crystal; symmetry; method; result; expt.
hexagonal Ca5V3O13; P6_3/m; Boltzmann equation in the hybrid HSE06; "fractional contribution of the wave-like channel to κ_ph at T = 300 K (BTE, HSE06 force constants) 33.00 %; phonon ⟨Γ/ω⟩ at 300 K (HSE06, BTE) 3.60 %"; -
orthorhombic ZnGeN2; Pna2_1; Boltzmann equation in the hybrid HSE06; "fractional contribution of the wave-like channel to κ_ph at T = 300 K (BTE, HSE06 force constants) 0.34 %; anisotropy factor κ_lat(max)/κ_lat(min) at T = 300 K from the BTE with the HSE06 hybrid functional 1.08; lattice contribution to the thermal conductivity at 300 K, minimized over direction (Boltzmann equation, HSE06 hybrid functional) 61.19 W/m-K; phonon ⟨Γ/ω⟩ at 300 K (HSE06, BTE) 0.71 %; orientation-averaged phonon thermal conductivity at 300 K calculated with the HSE06 hybrid functional 63.7 W/m-K"; -
monoclinic CaSb4O9; P2/c; Boltzmann equation in the hybrid HSE06; "fractional contribution of the wave-like channel to κ_ph at T = 300 K (BTE, HSE06 force constants) 23.00 %; κ_lat anisotropy (most conductive over least conductive direction) at T = 300 K in HSE06 1.93; lowest principal lattice thermal conductivity κ_lat at T = 300 K with the HSE06 hybrid functional 1.58 W/m-K; average frequency-normalised phonon broadening at 300 K at the HSE06 level 3.2 %; average κ_L at 300 K (HSE06, BTE) 2.14 W/m-K"; -
double perovskite Sr2AlTaO6; Fm-3m; Boltzmann equation in the hybrid HSE06; "fractional contribution of the wave-like channel to κ_ph at T = 300 K (BTE, HSE06 force constants) 7.74 %; anisotropy factor κ_lat(max)/κ_lat(min) at T = 300 K from the BTE with the HSE06 hybrid functional 1.00; lattice contribution to the thermal conductivity at 300 K, minimized over direction (Boltzmann equation, HSE06 hybrid functional) 8.66 W/m-K; phonon ⟨Γ/ω⟩ at 300 K (HSE06, BTE) 1.97 %; orientation-averaged phonon thermal conductivity at 300 K calculated with the HSE06 hybrid functional 8.66 W/m-K"; -
chalcopyrite CdSiAs2; -; Boltzmann equation in the hybrid HSE06; "fractional contribution of the wave-like channel to κ_ph at T = 300 K (BTE, HSE06 force constants) 1.35 %; anisotropy factor κ_lat(max)/κ_lat(min) at T = 300 K from the BTE with the HSE06 hybrid functional 1.10; lattice contribution to the thermal conductivity at 300 K, minimized over direction (Boltzmann equation, HSE06 hybrid functional) 7.93 W/m-K; average frequency-normalised phonon broadening at 300 K at the HSE06 level 0.9 %; average κ_L at 300 K (HSE06, BTE) 8.45 W/m-K"; -
trigonal ZnHfN2; P3m1; Boltzmann equation in the hybrid HSE06; "fractional contribution of the wave-like channel to κ_ph at T = 300 K (BTE, HSE06 force constants) 2.04 %; anisotropy factor κ_lat(max)/κ_lat(min) at T = 300 K from the BTE with the HSE06 hybrid functional 1.16; lattice contribution to the thermal conductivity at 300 K, minimized over direction (Boltzmann equation, HSE06 hybrid functional) 9.11 W/m-K; phonon ⟨Γ/ω⟩ at 300 K (HSE06, BTE) 2.91 %; orientation-averaged phonon thermal conductivity at 300 K calculated with the HSE06 hybrid functional 10.1 W/m-K"; -
rhombohedral La2SeF4; R-3m; Boltzmann equation in the hybrid HSE06; "fractional contribution of the wave-like channel to κ_ph at T = 300 K (BTE, HSE06 force constants) 14.00 %; anisotropy factor κ_lat(max)/κ_lat(min) at T = 300 K from the BTE with the HSE06 hybrid functional 1.16; lattice contribution to the thermal conductivity at 300 K, minimized over direction (Boltzmann equation, HSE06 hybrid functional) 2.13 W/m-K; phonon ⟨Γ/ω⟩ at 300 K (HSE06, BTE) 4.30 %; orientation-averaged phonon thermal conductivity at 300 K calculated with the HSE06 hybrid functional 2.36 W/m-K"; -
spinel MnGa2O4; -; Boltzmann equation in the hybrid HSE06; "fractional contribution of the wave-like channel to κ_ph at T = 300 K (BTE, HSE06 force constants) 3.69 %; phonon ⟨Γ/ω⟩ at 300 K (HSE06, BTE) 1.88 %"; -
chalcopyrite MgGeAs2; -; Boltzmann equation in the hybrid HSE06; "fractional contribution of the wave-like channel to κ_ph at T = 300 K (BTE, HSE06 force constants) 1.01 %; anisotropy factor κ_lat(max)/κ_lat(min) at T = 300 K from the BTE with the HSE06 hybrid functional 1.15; lattice contribution to the thermal conductivity at 300 K, minimized over direction (Boltzmann equation, HSE06 hybrid functional) 14.98 W/m-K; phonon ⟨Γ/ω⟩ at 300 K (HSE06, BTE) 0.61 %; orientation-averaged phonon thermal conductivity at 300 K calculated with the HSE06 hybrid functional 15.7 W/m-K"; -
tetragonal Al2WO6; P4_2/mnm; Boltzmann equation in the hybrid HSE06; "fractional contribution of the wave-like channel to κ_ph at T = 300 K (BTE, HSE06 force constants) 4.86 %; anisotropy factor κ_lat(max)/κ_lat(min) at T = 300 K from the BTE with the HSE06 hybrid functional 1.21; lattice contribution to the thermal conductivity at 300 K, minimized over direction (Boltzmann equation, HSE06 hybrid functional) 11.19 W/m-K; phonon ⟨Γ/ω⟩ at 300 K (HSE06, BTE) 1.61 %; average κ_L at 300 K (HSE06, BTE) 12.77 W/m-K; average lattice thermal conductivity at 300 K for a grain size of 20 nm (HSE06) 4.88 W/m-K"; -
orthorhombic MgSn2O5; Cmcm; Boltzmann equation in the hybrid HSE06; "fractional contribution of the wave-like channel to κ_ph at T = 300 K (BTE, HSE06 force constants) 3.00 %; anisotropy factor κ_lat(max)/κ_lat(min) at T = 300 K from the BTE with the HSE06 hybrid functional 1.26; lowest principal lattice thermal conductivity κ_lat at T = 300 K with the HSE06 hybrid functional 9.70 W/m-K; phonon ⟨Γ/ω⟩ at 300 K (HSE06, BTE) 2.40 %; average κ_L at 300 K (HSE06, BTE) 11.01 W/m-K"; -
orthorhombic NaTa3O8; Ibam; Boltzmann equation in the hybrid HSE06; "fractional contribution of the wave-like channel to κ_ph at T = 300 K (BTE, HSE06 force constants) 23.39 %; anisotropy factor κ_lat(max)/κ_lat(min) at T = 300 K from the BTE with the HSE06 hybrid functional 1.48; lattice contribution to the thermal conductivity at 300 K, minimized over direction (Boltzmann equation, HSE06 hybrid functional) 2.69 W/m-K; phonon ⟨Γ/ω⟩ at 300 K (HSE06, BTE) 3.65 %; orientation-averaged phonon thermal conductivity at 300 K calculated with the HSE06 hybrid functional 3.21 W/m-K"; -
rhombohedral ScAlO3; R-3; Boltzmann equation in the hybrid HSE06; "fractional contribution of the wave-like channel to κ_ph at T = 300 K (BTE, HSE06 force constants) 3.88 %; anisotropy factor κ_lat(max)/κ_lat(min) at T = 300 K from the BTE with the HSE06 hybrid functional 1.02; lowest principal lattice thermal conductivity κ_lat at T = 300 K with the HSE06 hybrid functional 15.3 W/m-K; phonon ⟨Γ/ω⟩ at 300 K (HSE06, BTE) 1.35 %; average κ_L at 300 K (HSE06, BTE) 15.37 W/m-K"; -
triclinic Mg2B2O5; -; Boltzmann equation in the hybrid HSE06; "fractional contribution of the wave-like channel to κ_ph at T = 300 K (BTE, HSE06 force constants) 6.04 %; anisotropy factor κ_lat(max)/κ_lat(min) at T = 300 K from the BTE with the HSE06 hybrid functional 1.49; lowest principal lattice thermal conductivity κ_lat at T = 300 K with the HSE06 hybrid functional 7.45 W/m-K; phonon ⟨Γ/ω⟩ at 300 K (HSE06, BTE) 1.49 %; average κ_L at 300 K (HSE06, BTE) 9.47 W/m-K"; -
monoclinic CaVSi2O6; C2/c; Boltzmann equation in the hybrid HSE06; "fractional contribution of the wave-like channel to κ_ph at T = 300 K (BTE, HSE06 force constants) 7.68 %; average frequency-normalised phonon broadening at 300 K at the HSE06 level 1.3 %"; -
GeO; P212121; Boltzmann equation in the hybrid HSE06; "fractional contribution of the wave-like channel to κ_ph at T = 300 K (BTE, HSE06 force constants) 8.87 %; anisotropy factor κ_lat(max)/κ_lat(min) at T = 300 K from the BTE with the HSE06 hybrid functional 1.07; lowest principal lattice thermal conductivity κ_lat at T = 300 K with the HSE06 hybrid functional 2.67 W/m-K; phonon ⟨Γ/ω⟩ at 300 K (HSE06, BTE) 2.73 %; average κ_L at 300 K (HSE06, BTE) 2.75 W/m-K"; -
rock-salt YbTe; -; Boltzmann equation in the hybrid HSE06; "fractional contribution of the wave-like channel to κ_ph at T = 300 K (BTE, HSE06 force constants) 0.55 %; anisotropy factor κ_lat(max)/κ_lat(min) at T = 300 K from the BTE with the HSE06 hybrid functional 1.00; lowest principal lattice thermal conductivity κ_lat at T = 300 K with the HSE06 hybrid functional 7.00 W/m-K; phonon ⟨Γ/ω⟩ at 300 K (HSE06, BTE) 1.00 %; average κ_L at 300 K (HSE06, BTE) 6.97 W/m-K"; thermal conductivity 2.01 W/(m K) (300 K, lattice part, approximate)
cubic Mg6TiO8; Fm-3m; Boltzmann equation in the hybrid HSE06; "fractional contribution of the wave-like channel to κ_ph at T = 300 K (BTE, HSE06 force constants) 6.68 %; anisotropy factor κ_lat(max)/κ_lat(min) at T = 300 K from the BTE with the HSE06 hybrid functional 1.00; lattice contribution to the thermal conductivity at 300 K, minimized over direction (Boltzmann equation, HSE06 hybrid functional) 11.57 W/m-K; average frequency-normalised phonon broadening at 300 K at the HSE06 level 1.6 %; orientation-averaged phonon thermal conductivity at 300 K calculated with the HSE06 hybrid functional 11.57 W/m-K"; -
alpha-BiTaO4; -; Boltzmann equation in the hybrid HSE06; "fractional contribution of the wave-like channel to κ_ph at T = 300 K (BTE, HSE06 force constants) 16.34 %; anisotropy factor κ_lat(max)/κ_lat(min) at T = 300 K from the BTE with the HSE06 hybrid functional 1.36; lattice contribution to the thermal conductivity at 300 K, minimized over direction (Boltzmann equation, HSE06 hybrid functional) 3.21 W/m-K; phonon ⟨Γ/ω⟩ at 300 K (HSE06, BTE) 2.69 %; orientation-averaged phonon thermal conductivity at 300 K calculated with the HSE06 hybrid functional 3.64 W/m-K"; -
rhombohedral LuCuO2; R-3m; Boltzmann equation in the hybrid HSE06; "fractional contribution of the wave-like channel to κ_ph at T = 300 K (BTE, HSE06 force constants) 0.38 %; κ_lat anisotropy (most conductive over least conductive direction) at T = 300 K in HSE06 1.48; lowest principal lattice thermal conductivity κ_lat at T = 300 K with the HSE06 hybrid functional 22.4 W/m-K; average frequency-normalised phonon broadening at 300 K at the HSE06 level 1.3 %; average κ_L at 300 K (HSE06, BTE) 26.00 W/m-K"; -
trigonal GaGeO3; P-31m; Boltzmann equation in the hybrid HSE06; "fractional contribution of the wave-like channel to κ_ph at T = 300 K (BTE, HSE06 force constants) 1.62 %; anisotropy factor κ_lat(max)/κ_lat(min) at T = 300 K from the BTE with the HSE06 hybrid functional 1.42; lowest principal lattice thermal conductivity κ_lat at T = 300 K with the HSE06 hybrid functional 20.3 W/m-K; phonon ⟨Γ/ω⟩ at 300 K (HSE06, BTE) 1.29 %; average κ_L at 300 K (HSE06, BTE) 25.89 W/m-K"; -
zinc-blende ZnS; F-43m; Boltzmann equation in the hybrid HSE06; "fractional contribution of the wave-like channel to κ_ph at T = 300 K (BTE, HSE06 force constants) 1.01 %; anisotropy factor κ_lat(max)/κ_lat(min) at T = 300 K from the BTE with the HSE06 hybrid functional 1.00; lattice contribution to the thermal conductivity at 300 K, minimized over direction (Boltzmann equation, HSE06 hybrid functional) 35.46 W/m-K; phonon ⟨Γ/ω⟩ at 300 K (HSE06, BTE) 1.93 %; orientation-averaged phonon thermal conductivity at 300 K calculated with the HSE06 hybrid functional 35.5 W/m-K"; thermal conductivity 27 W/(m K) (300 K)
monoclinic Na2ZrSe3; C2/m; Boltzmann equation in the hybrid HSE06; "fractional contribution of the wave-like channel to κ_ph at T = 300 K (BTE, HSE06 force constants) 18.05 %; anisotropy factor κ_lat(max)/κ_lat(min) at T = 300 K from the BTE with the HSE06 hybrid functional 1.81; lattice contribution to the thermal conductivity at 300 K, minimized over direction (Boltzmann equation, HSE06 hybrid functional) 0.88 W/m-K; phonon ⟨Γ/ω⟩ at 300 K (HSE06, BTE) 4.51 %; orientation-averaged phonon thermal conductivity at 300 K calculated with the HSE06 hybrid functional 1.26 W/m-K"; -
tetragonal MgZnS2; P-4m2; Boltzmann equation in the hybrid HSE06; "fractional contribution of the wave-like channel to κ_ph at T = 300 K (BTE, HSE06 force constants) 0.53 %; anisotropy factor κ_lat(max)/κ_lat(min) at T = 300 K from the BTE with the HSE06 hybrid functional 1.25; lattice contribution to the thermal conductivity at 300 K, minimized over direction (Boltzmann equation, HSE06 hybrid functional) 14.93 W/m-K; phonon ⟨Γ/ω⟩ at 300 K (HSE06, BTE) 0.94 %; orientation-averaged phonon thermal conductivity at 300 K calculated with the HSE06 hybrid functional 17.45 W/m-K"; -
orthorhombic Ba2YInTe5; Cmc2_1; Boltzmann equation in the hybrid HSE06; "fractional contribution of the wave-like channel to κ_ph at T = 300 K (BTE, HSE06 force constants) 11.00 %; κ_lat anisotropy (most conductive over least conductive direction) at T = 300 K in HSE06 3.4; lowest principal lattice thermal conductivity κ_lat at T = 300 K with the HSE06 hybrid functional 0.50 W/m-K; average frequency-normalised phonon broadening at 300 K at the HSE06 level 2.1 %; average κ_L at 300 K (HSE06, BTE) 0.97 W/m-K"; -
monoclinic Cu2ZnB2O6; P2_1/c; Boltzmann equation in the hybrid HSE06; "fractional contribution of the wave-like channel to κ_ph at T = 300 K (BTE, HSE06 force constants) 27.44 %; average frequency-normalised phonon broadening at 300 K at the HSE06 level 3.3 %"; -
HfVO4; C2/m; Boltzmann equation in the hybrid HSE06; "fractional contribution of the wave-like channel to κ_ph at T = 300 K (BTE, HSE06 force constants) 4.61 %; phonon ⟨Γ/ω⟩ at 300 K (HSE06, BTE) 2.21 %"; -
wurtzite GaP; P6_3mc; Boltzmann equation in the hybrid HSE06; "fractional contribution of the wave-like channel to κ_ph at T = 300 K (BTE, HSE06 force constants) 0.04 %; anisotropy factor κ_lat(max)/κ_lat(min) at T = 300 K from the BTE with the HSE06 hybrid functional 1.06; lattice contribution to the thermal conductivity at 300 K, minimized over direction (Boltzmann equation, HSE06 hybrid functional) 109.28 W/m-K; phonon ⟨Γ/ω⟩ at 300 K (HSE06, BTE) 0.54 %; orientation-averaged phonon thermal conductivity at 300 K calculated with the HSE06 hybrid functional 113.9 W/m-K"; GaP (F-43m): thermal conductivity 0.77 W/(cm K) (300 K, n-type)
orthorhombic Tm2Te3; Fddd; Boltzmann equation in the hybrid HSE06; "fractional contribution of the wave-like channel to κ_ph at T = 300 K (BTE, HSE06 force constants) 7.05 %; anisotropy factor κ_lat(max)/κ_lat(min) at T = 300 K from the BTE with the HSE06 hybrid functional 1.13; lowest principal lattice thermal conductivity κ_lat at T = 300 K with the HSE06 hybrid functional 2.04 W/m-K; phonon ⟨Γ/ω⟩ at 300 K (HSE06, BTE) 1.25 %; average κ_L at 300 K (HSE06, BTE) 2.15 W/m-K"; -
tetragonal MgCdGe2P4; I-4; Boltzmann equation in the hybrid HSE06; "fractional contribution of the wave-like channel to κ_ph at T = 300 K (BTE, HSE06 force constants) 0.50 %; anisotropy factor κ_lat(max)/κ_lat(min) at T = 300 K from the BTE with the HSE06 hybrid functional 1.05; lattice contribution to the thermal conductivity at 300 K, minimized over direction (Boltzmann equation, HSE06 hybrid functional) 14.11 W/m-K; phonon ⟨Γ/ω⟩ at 300 K (HSE06, BTE) 0.71 %; average κ_L at 300 K (HSE06, BTE) 14.56 W/m-K; average lattice thermal conductivity at 300 K for a grain size of 20 nm (HSE06) 2.56 W/m-K"; -
tetragonal Cu2MgGeTe4; I-42m; Boltzmann equation in the hybrid HSE06; "fractional contribution of the wave-like channel to κ_ph at T = 300 K (BTE, HSE06 force constants) 1.31 %; anisotropy factor κ_lat(max)/κ_lat(min) at T = 300 K from the BTE with the HSE06 hybrid functional 1.22; lattice contribution to the thermal conductivity at 300 K, minimized over direction (Boltzmann equation, HSE06 hybrid functional) 4.92 W/m-K; phonon ⟨Γ/ω⟩ at 300 K (HSE06, BTE) 1.37 %; orientation-averaged phonon thermal conductivity at 300 K calculated with the HSE06 hybrid functional 5.66 W/m-K"; -
Ga2BiP; I-42d; Boltzmann equation in the hybrid HSE06; "fractional contribution of the wave-like channel to κ_ph at T = 300 K (BTE, HSE06 force constants) 1.00 %; anisotropy factor κ_lat(max)/κ_lat(min) at T = 300 K from the BTE with the HSE06 hybrid functional 1.23; lattice contribution to the thermal conductivity at 300 K, minimized over direction (Boltzmann equation, HSE06 hybrid functional) 10.51 W/m-K; average frequency-normalised phonon broadening at 300 K at the HSE06 level 0.5 %; average κ_L at 300 K (HSE06, BTE) 12.15 W/m-K"; -